DFT results

| compound | space group | system | experiment | method | remark | result |
|---|---|---|---|---|---|---|
| NpSn3 | P4/mmm | - | NpSn3 (Pm-3m): volume 24.77 Å³/atom (diffraction) | r²SCAN | - | average volume per atom 26 Å³/atom |
| HfFeNi6 | P4/mmm | +1% strain applied along the [001] axis | - | PBEsol+DMFT | - | maximum dynamically screened moment of a d shell in the paramagnetic state 2.673 μ_B; max. instantaneous d moment 2.851 μ_B |
| Ag2NiRhAl2 | P4mm | under 5 GPa | - | PET-MAD-S 1.6 (machine-learned potential) | - | average volume per atom 14 Å³/atom |
| Sn2TiO4 | P4_2/mbc | +3% biaxial strain parallel to (001) | - | r²SCAN | - | (001) out-of-plane strain -1.011 % |
| Ca2PdCuP2 | P-6m2 | +1% biaxial strain parallel to (0001) | - | OFR2 | - | average volume per atom 19 Å³/atom |
| BaVO3 | Pm-3m | +3% uniaxial strain along [111] | - | MACE-MPA-0 (machine-learned potential) | - | average volume per atom 13 Å³/atom |
| CoCu2 | P-3m1 | - | - | GGA-PBEsol | - | enthalpy of formation 0.1 eV/atom |
| Cs3AlF6 | Fm-3m | - | - | PET-MAD-S 1.6 (machine-learned potential) | - | enthalpy of formation -3.4 eV/atom |
| Nb2SSeTe2 | P3m1 | P3m1 ordered phase, 20% dissimilar pairs | - | r²SCAN | - | density of electronic states g(E) within roughly 0.4 eV on either side of the Fermi level 0.705 states/eV per atom |
| FeCoRuGe | R3m | - | FeCoRuGe (F-43m): saturation moment per atom 1.25 μB (5 K, isothermal magnetisation) | GGA-PBEsol | - | total magnetic moment per atom 1.1 μ_B/atom |
| Pb3Ge3S2Se4 | P-3m1 | - | - | PET-OMat-S (machine-learned potential) | - | G_Hill 28.36 GPa; Young's modulus E in the Hill approximation 71.67 GPa; C11 84.77 GPa; C12 24.09 GPa; C13 40.15 GPa; C33 77.36 GPa |
| HfWAg | P4/nmm | constrained to the HfTaAg lattice | - | DFT-LDA | - | computed bandgap 0.0 eV |
| GeSi6C3 | R3m | under 1.5 GPa | - | GFN1-xTB (tight binding) | doubtful: the cell's symmetry or starting geometry may have kept it from a lower structure | density of electronic states g(E) within roughly 0.2 eV on either side of the Fermi level 0.353 states/eV per atom |
| Nb4SSe6Te | Cm | - | - | r²SCAN+D3(BJ) | - | enthalpy of formation -1.0 eV/atom |
| Zn7CuO8 | P4/mmm | - | - | GGA-PBEsol | - | average volume per atom 10 Å³/atom |
| Pt5Cu2Al7 | Cmmm | -2.4% biaxial strain in the (001) plane, other dimensions held | - | r²SCAN | - | density of electronic states g(E) within roughly 0.4 eV on either side of the Fermi level 0.214 states/eV per atom; mean in-plane stress (negative in compression) -10.98 GPa |